First-principles data

lithium cobalt arsenate (LiCoAsO4) in Imma, No. 74 / r2SCAN+U / net magnetization: 0.00 Bohr magnetons per atom
K$_{3}$W$_{2}$Cl$_{9}$ in P6$_{3}$/m, hexagonal / HSEsol / atomic volume: 25.7 Å³ per atom; vs measured: volume = 25.86 Å³/atom (diffraction)
NbIBr$_{3}$ in Immm, orthorhombic / r2SCAN+rVV10 / atomic volume: 31.0 Å³ per atom
Cu$_{2}$SiO$_{4}$ in I4$_{1}$/a, tetragonal / BEEF-vdW / atomic volume: 11.9 Å³ per atom
Nd$_{3}$Ni$_{2}$CuGa$_{3}$ in P$\bar{6}$2m, hexagonal / GGA-PBE / atomic volume: 19.6 Å³ per atom
BaCaSi$_{2}$O$_{6}$ in C2/c, monoclinic / r²SCAN / atomic volume: 13.7 Å³ per atom
LiCaI$_{3}$ in R3c, rhombohedral / r2SCAN+rVV10 / enthalpy of formation: -1.63 eV atom⁻¹
Sr$_{2}$CoO$_{4}$ in Ama2, orthorhombic / r²SCAN / theoretical VBM–CBM gap: 1.36 eV